DFT results

With PBE, we obtain for tetragonal SnPbSe2 (space group #123) a V/N of 29 A^3/atom.

With r2SCAN+D3(BJ), we obtain for perovskite KMgF3 (space group Pm-3m) a V/N of 12 A^3/atom. Experiment gives it a volume of 12.67 Å³/atom (diffraction).

Calculations on orthorhombic Ga5As2Sb3 (space group #44) with PET-OMat-S (machine-learned potential) yield a V/N of 27 A^3/atom.

With LDA, we obtain for tetragonal InSn (space group #119) a V/N of 26 A^3/atom.

With rigid-ion Morse (force field), we obtain for α-lithium oxide a V/N of 8 A^3/atom. In the lab, Li2O (Fm-3m) shows a volume of 8.22 Å³/atom (diffraction).

With AM05, we obtain for rhombohedral Au6AsPS6 (space group #146) a V/N of 21 A^3/atom.

Calculations on triclinic BiP6 (space group #2) with PBEsol yield a V/N of 18 A^3/atom.

Calculations on Rb2NiO2 (space group I4/mmm) with PBE yield a V/N of 24 A^3/atom. As measured, it has a volume of 22.82 Å³/atom (diffraction).

With PBE, we obtain for cubic MnS2 (manganese disulfide) (space group #205) a V/N of 14 A^3/atom.

With GFN1-xTB (tight binding), we obtain for cubic In3GaN4 (space group #215) a V/N of 16 A^3/atom.

Calculations on KNa3Ba2Sn2O8 (space group P1) with MACE-MPA-0 (machine-learned potential) yield a V/N of 17 A^3/atom.

Calculations on trigonal MgCdTe2 (space group #156) with PBEsol yield a V/N of 34 A^3/atom.